First-principles data

1. trigonal Cd3Mg2ZnS4Se2 (P3m1, #156): PBE density 4.037 g/cm³, mean distance to the nearest neighbour 2.502 Å, lattice constant a 4.154 Å, lattice constant c 20.29 Å, mean distance from Zn to its 4 nearest neighbours 2.485 Å, mean distance from Mg to its 4 nearest neighbours 2.534 Å
2. YPbPS, (110) film, about 12 Å thick (on the ordered crystal's own axes), with In for the outermost Y: PBE calculated band gap 0.00 eV
3. tetragonal ordered ZnS0.8Te0.2 (I-4m2, #119), (100) surface, 7.8 Å thin film: PBEsol surface energy 0.43 J/m2
4. HfNb3Ti2C6 (C2/m): PET-OMat-S (machine-learned potential) shear modulus (Hill average) 172.7 GPa, Young's modulus (Hill average) 424.4 GPa
5. trigonal Cd2AsI (P3m1, #156): PBE+D3(BJ) volume 33.2 Å³/atom
6. L12 LaTl3, (111) surface, 11.1 Å thin film: PW91 calculated band gap 0.00 eV [measured: bulk LaTl3 (AuCu3 type, Pm-3m): band gap 0 eV (a metal, no gap)]
7. hcp Pb (P63/mmc), (0001) surface, 8.7 Å film: optB88-vdW surface energy 0.50 J/m2 [measured: Pb (fcc, Fm-3m): mean surface energy 0.6 J/m²]
8. orthorhombic PbGe3O8 (Immm, #71), neutral vacant oxygen site (VO) (site 1 of 3), 24-atom host supercell: PBEsol mean outward shift of the defect site's first shell of neighbours -0.040 Å, largest shift of a host atom 0.861 Å
9. monoclinic Zr2Sn2S7Se (Cm, #8), neutral native selenium interstitial (Se_i), 24 atoms per supercell, pure elements as reference: r²SCAN formation energy 0.85 eV
10. CuPt-ordered In0.5Ga0.5P, (11-20) surface, 6.1 Å thin film: PW91 (remark: doubtful: it includes the strain energy of another functional's geometry) surface energy 0.68 J/m2
11. monoclinic SnSi2 (Cm, #8): GFN1-xTB (tight binding) volume 25.1 Å³/atom
12. fcc iridium (Fm-3m, #225), (110) surface, 4.1 Å thin film: optB88-vdW calculated band gap 0.00 eV [measured: bulk Ir (Fm-3m): band gap 0 eV (a metal, no gap)]
13. tetragonal Mg2SnP2 (P-4m2, #115): PBE volume 21.4 Å³/atom
14. monoclinic Be5ZnO6 (Cm, #8), neutral native oxygen interstitial (O_i), 36 atoms per supercell, pure elements as reference: LDA formation energy 1.79 eV
15. CuPt-ordered Ga0.5Al0.5As (R3m, #160), (11-20) surface, 6.0 Å thin film: PET-OMAD-S+D3(BJ) (machine-learned potential) surface energy 1.01 J/m2
16. monoclinic ordered GaP0.5As0.5 (Cm, #8), neutral hydrogen interstitial (H_i), in-plane biaxial strain of -0.75%, (11-20) orientation (pseudocubic {110}), 36-atom simulation cell, elemental phases as reference: MACE-MPA-0 (machine-learned potential) formation energy 1.13 eV